Computed values

DFT-r2SCAN gives the (11-20) facet of trigonal Mg3P2 (magnesium phosphide) (No. 164) (thickness t = 10.3 Å) an ionisation energy of 4.5 eV.

Experiment gives HgTe (F-43m) an ionisation energy of 5.5 eV (photoelectric threshold). DFT-PBE gives the (110) facet of coloradoite (mercury telluride) (thickness t = 9.4 Å) an ionisation energy of 5.0 eV.

DFT (LDA) gives the (001) facet of monoclinic YNbO4 (yttrium niobate) (No. 13) (thickness t = 7.9 Å) an ionisation energy of 7.3 eV.

HSE06@PBE predicts that an atomically thin sheet of rhombohedral ordered InTe0.5Se0.5 (No. 160) (1-layer-thick film) (remark: doubtful) has an ionisation energy of 5.6 eV.

revPBE gives the orthorhombic Ga3PAs2(100) surface (No. 44) (thickness t = 4.0 Å) an ionisation energy of 5.2 eV.

HSE06@PBE predicts that the rutile hafnium oxide(001) surface (thickness t = 4.9 Å) has an ionisation energy of 6.1 eV.

HSE06@PBE predicts that the monoclinic ordered Ga0.25Al0.75N(010) surface (No. 8) (thickness t = 6.3 Å) has an ionisation energy of 6.7 eV.

DFT (LDA) gives the rhombohedral RbLaCl4(11-20) surface (No. 166) (thickness t = 10.2 Å) an ionisation energy of 7.0 eV.

Experiment gives SrTiO3 (cubic perovskite, Pm-3m) an ionisation energy of 7.5 eV ((001) face, photoelectron spectroscopy). DFT-HSE06 predicts that the tetragonal strontium titanate(100) surface (thickness t = 11.0 Å) has an ionisation energy of 7.3 eV.

In experiments on AlAs (F-43m), the ionisation energy is 6 eV. HSE03 predicts that the (10-10) surface of wurtzite AlAs (P63mc) (14.0 Å film) has an ionisation energy of 5.7 eV.

DFT (LDA) gives an atomically thin sheet of MoSe2 (molybdenum diselenide) an ionisation energy of 5.8 eV.

DFT-PBEsol predicts that a sheet of BN (P-6m2) (4 layers) (remark: doubtful) has an ionisation energy of 6.0 eV.

Experimentally, TiO2 (P42/mnm) has an ionisation energy of 7.36 eV (single crystal, (001) face, photoelectron spectroscopy). RPBE gives the rutile titanium dioxide(100) surface (No. 136) (thickness t = 6.9 Å) an ionisation energy of 7.6 eV.

DFT-PBEsol predicts that the monoclinic ordered In0.5Ga0.5As0.75Sb0.25(010) surface (No. 8) (thickness t = 8.5 Å) has an ionisation energy of 4.8 eV.

DFT-HSE06 gives an atomically thin sheet of orthorhombic PbBr2 (lead bromide) (No. 64) (4L) an ionisation energy of 7.5 eV.

HSE06@PBE predicts that a neutral vacant S site (site 3 of 3) in a sheet of ordered WSe0.25S1.75 (36 atoms per supercell) (remark: doubtful) has an ionisation energy of 6.0 eV.

DFT-r2SCAN gives the tetragonal Li4PH(001) surface (No. 88) (thickness t = 12.1 Å) an ionisation energy of 3.5 eV.

DFT (LDA) predicts that the monoclinic Sc4AlInN6(010) surface (No. 12) (thickness t = 9.4 Å) has an ionisation energy of 3.9 eV.

When SnO2 (P42/mnm) is measured, the ionisation energy is 8.6 eV. DFT (LDA) predicts that the (001) surface of rutile SnO2 (P42/mnm) (8.0 Å film) has an ionisation energy of 6.8 eV.

DFT-PBE gives the trigonal ordered Mg0.5Zn0.5O(11-20) surface (No. 156) (thickness t = 8.2 Å) an ionisation energy of 5.8 eV.

DFT-HSE06 predicts that the trigonal Ga2AlAsSb2(11-20) surface (No. 156) (thickness t = 8.5 Å) has an ionisation energy of 5.2 eV.

DFT (LDA) gives an atomically thin sheet of rhombohedral Bi2SSe2 (No. 166) (3L) an ionisation energy of 5.8 eV.

HSE06@PBE predicts that the hexagonal diamond silicon(11-20) surface (No. 194) (9.6 Å slab, dangling bonds saturated with H) has an ionisation energy of 5.1 eV.

HSE06@PBE predicts that the trigonal ordered In0.75Al0.25P(11-20) surface (No. 156) (thickness t = 6.1 Å) has an ionisation energy of 6.0 eV.